crystal; space group; method; remark; result; measured
AlS; R3m; DFT-HSE06; -; calculated least direct gap 3.30 eV; -
NaBiO2; C2/c; DFT-r2SCAN; -; calculated least direct gap 1.53 eV; -
Y3SbO7; Cmcm; DFT-HSE06; -; "calculated least direct gap 5.24 eV; density 5.76 g/cm³; energy above competing phases -49 meV/atom"; -
AuScO2; R-3m; DFT-HSE06; -; "calculated least direct gap 2.95 eV; density 8.23 g/cm³; energy above competing phases 18 meV/atom"; -
tetragonal spinel Mn2O4Ti; -; DFT-HSE06; -; calculated least direct gap 2.73 eV; -
Hf3SnO8; P2; DFT-HSE06; -; "calculated least direct gap 5.63 eV; calculated band gap with spin-orbit coupling 5.51 eV"; -
Fe2O5Sr3; Immm; DFT-HSE06; -; calculated least direct gap 2.31 eV; -
ilmenite-type GeO3Zn; R-3; DFT-HSE06; -; calculated least direct gap 4.56 eV; -
Mg3Se2S; P-3m1; r2SCAN+rVV10; -; calculated least direct gap 3.51 eV; -
InNaTe2; I4/mcm; DFT-HSE06; -; calculated least direct gap 1.56 eV; -
ordered Hg0.5Cd0.5Se0.5S0.5; R3m; DFT-HSE06; -; calculated least direct gap 0.69 eV; -
ZnAlPS; R3m; HSEsol; -; "calculated least direct gap 2.79 eV; density 3.26 g/cm³; energy above competing phases 14 meV/atom"; -
Gd2MoO6; P212121; DFT-HSE06; -; "calculated least direct gap 4.09 eV; calculated band gap with spin-orbit coupling 4.04 eV"; Gd2MoO6 (C2/c): band gap = 3.28 eV (powder, absorption edge from reflection spectrum)
Cu2ZrSe2S; C2/m; DFT-HSE06; -; calculated least direct gap 1.43 eV; -
InRbTe2; I4/mcm; HSE06+D3; -; "calculated least direct gap 2.21 eV; calculated band gap with spin-orbit coupling 1.57 eV; density 5.61 g/cm³; energy above competing phases -100 meV/atom"; -
tephroite (Mn2O4Si); -; DFT-HSE06; -; calculated least direct gap 3.80 eV; -
CdMg2O6W; R3; DFT-HSE06; -; calculated least direct gap 4.39 eV; -
double perovskite CuO6Sr2Te; -; DFT-HSE06; -; calculated least direct gap 3.68 eV; -
Ba3O8P2; R-3m; DFT-HSE06; -; calculated least direct gap 7.10 eV; -
Al2O4Sn; Ama2; HSEsol; -; "calculated least direct gap 4.60 eV; density 4.09 g/cm³; energy above competing phases 120 meV/atom"; -
O4SbTi; P-1; DFT-HSE06; -; "calculated least direct gap 2.52 eV; calculated band gap with spin-orbit coupling 2.51 eV"; -
alpha-SnTe; -; DFT-HSE06; -; "calculated least direct gap 0.34 eV; calculated band gap with spin-orbit coupling 0.18 eV"; "SnTe (Fm-3m): band gap = 0.3 eV (0 K); SnTe (NaCl type, Fm-3m): band gap = 0.18 eV (300 K)"
Zn2SnGeP4; I-4; r2SCANh; -; "calculated least direct gap 2.11 eV; calculated band gap with spin-orbit coupling 1.91 eV; density 4.37 g/cm³; energy above competing phases 7 meV/atom"; -
huntite-type B4Ga3O12Tb; -; DFT-HSE06; 4f levels left out; "calculated least direct gap 7.02 eV; calculated band gap with spin-orbit coupling 6.74 eV"; -
Cu2CdIn2S5; Cm; DFT-HSE06; -; "calculated least direct gap 1.01 eV; calculated band gap with spin-orbit coupling 1.01 eV; density 4.68 g/cm³; energy above competing phases 15 meV/atom"; -
chalcopyrite-type P2SnZn; -; DFT-HSE06; -; "calculated least direct gap 1.69 eV; calculated band gap with spin-orbit coupling 1.66 eV; density 4.48 g/cm³; energy above competing phases -18 meV/atom"; band gap = 1.45 eV (chalcopyrite, 300 K, direct, undoped), band gap = 1.45 eV (298 K), density = 4.527 g/cm³ (chalcopyrite, X-ray)
AuI4Rb2; Pbam; DFT-HSE06; -; calculated least direct gap 0.75 eV; -
CdCl2O2Sr2; C2/m; HSEsol; -; "calculated least direct gap 5.12 eV; density 4.40 g/cm³; energy above competing phases 18 meV/atom"; -
YSb3Se6; P21/m; DFT-HSE06; -; calculated least direct gap 1.29 eV; -
Cu2O3Sn; Cmc21; DFT-HSE06; -; calculated least direct gap 1.01 eV; -
HgLi2SiTe4; I-42m; DFT-HSE06; -; calculated least direct gap 1.57 eV; -
AlCuSe4Zn2; I-42m; DFT-HSE06; -; "calculated least direct gap 2.19 eV; calculated band gap with spin-orbit coupling 2.13 eV; density 4.95 g/cm³; energy above competing phases 1 meV/atom"; -